Computed values

formula & symmetry & system & experimental value & functional & remark & result \\
\hline
NbTiMoN$_3$ & #38 & under biaxial strain of +0.8% in the (001) plane & - & DFT-PBEsol & - & N(E) within ~0.2 eV of E$_F$ 0.115 states/eV per atom; energy difference ΔE with respect to the unstrained lattice 2.833 meV per atom; average of the two in-plane principal stresses (tension taken as positive) 6.138 GPa \\
Ca5CdO6 & Cm & -0.75% uniaxial strain along [100] & - & DFT-PBE & - & electron band mass 0.43 m0 \\
GaAl2P3 & P3m1 & on the lattice of GaAl2As3 & - & GW (G₀W₀@PBE) & - & theoretical minimum vertical band gap 2.131 eV \\
NbTaC$_2$ & #123 & - & - & DFT-PBE & without LO-TO splitting & highest-frequency Γ mode without LO–TO splitting 596 cm-1 \\
Li2SnN2 & P-3m1 & - & - & MS2 & doubtful; without LO-TO splitting & highest-frequency Γ mode without LO–TO splitting 590 cm-1 \\
Gd$_2$Ag$_2$Ge$_3$ & #11 & - & - & PBE+U & - & ΔH$_f$ -0.5 eV per atom \\
NbMnCoAl & #216 & under biaxial strain of -1.5% in the (001) plane & - & PBEsol0 & doubtful: it includes the strain energy of another functional's geometry & energy difference ΔE with respect to the unstrained lattice 0.695 meV per atom \\
FeSe & P4/nmm & on the lattice of FeTe & - & DFT (LDA) & - & lowest zone-center optical phonon frequency (negative if imaginary) 147.5 cm-1 \\
CaF2-type NiSi$_2$ & - & - & - & DFT-PBE & without LO-TO splitting & highest-frequency Γ mode without LO–TO splitting 312 cm-1 \\
LaScO$_3$ & #12 & under biaxial strain of -1.5% in the (100) plane & - & DFT-r2SCAN & - & m$_h$* (harmonic average over directions) 1.669 m0; energy difference ΔE with respect to the unstrained lattice 5.018 meV per atom; average of the two in-plane principal stresses (tension taken as positive) -3.167 GPa \\
CuBiTe$_2$ & #160 & 3 GPa & - & PBE+D3(BJ) & - & N(E) within ~0.2 eV of E$_F$ 0.358 states/eV per atom; avg. Fermi velocity v$_F$ 4.294 10⁵ m/s \\
TiSiO4 & I-4 & on the lattice of GeSiO4 & - & DFT-PBE & - & lowest zone-center optical phonon frequency (negative if imaginary) 122.5 cm-1 \\
WCrGe2Si2 & Amm2 & +3% biaxial strain in the (001) plane, other dimensions held & - & SevenNet-0 (machine-learned potential) & - & energy difference ΔE with respect to the unstrained lattice 23.71 meV per atom; average of the two in-plane principal stresses (tension taken as positive) 8.493 GPa \\
Mg$_4$SSe$_2$Te & #156 & - & - & MACE-MPA-0 (machine-learned potential) & without LO-TO splitting & highest-frequency Γ mode without LO–TO splitting 353 cm-1 \\
C54 TiSi$_2$ & #70 & +1.2% [100] uniaxial strain & TiSi2 (Fddd): a = 4.8, b = 8.27, c = 8.55 Å (quoted from Rosenkranz and Frommeyer, on the paper's own axes); unstrained TiSi2 (orthorhombic, Fddd): density = 3.9 g/cm³ & DFT (LDA) & - & cell parameter a 4.792 Å; lattice parameter b 8.128 Å; lattice constant c 8.425 Å; density 4.212 g/cm³; mean NN distance 2.512 Å; smallest first-neighbour distance of silicon 2.507 Å \\
Ti$_3$Co$_3$Ge$_2$Si & #189 & - & - & DFT-r2SCAN & doubtful: it includes the strain energy of another functional's geometry & ΔH$_f$ -0.6 eV per atom \\
PbB$_2$SiO$_6$ & #148 & - & - & DFT-PBEsol & - & volume 10 Å^3/atom \\
hcp Ru & P63/mmc & at 2 GPa & - & DFT-PBEsol & - & ΔV/V -0.563 % \\
BiSbSTe$_2$ & #160 & - & - & r²SCAN+rVV10 & - & volume 31 Å^3/atom \\
PdCo2Si6 & Immm & - & - & DFT-PBEsol & - & N(E) within ~0.2 eV of E$_F$ 0.294 states/eV per atom \\
TaNbC & #156 & P3m1 ordered phase, 40% dissimilar pairs & - & MACE-MPA-0 (machine-learned potential) & - & volume 14 Å^3/atom \\
Ge$_6$Si$_5$C & #156 & - & - & PET-MAD-S 1.6 (machine-learned potential) & - & ΔH$_f$ 0.2 eV per atom \\
TmLa & #187 & strained +1.12% in shear between [1$\bar{1}$00] and [11$\bar{2}$0] & - & MACE-MPA-0 (machine-learned potential) & - & energy difference ΔE with respect to the unstrained lattice 0.160 meV per atom; stress in shear 0.138 GPa \\
TaNbAsP & #44 & (001) plane strained biaxially by +1.5%, remaining dimensions unchanged & - & DFT-PBE & - & avg. Fermi velocity v$_F$ 3.367 10⁵ m/s; energy difference ΔE with respect to the unstrained lattice 10.01 meV per atom; average of the two in-plane principal stresses (tension taken as positive) 6.378 GPa \\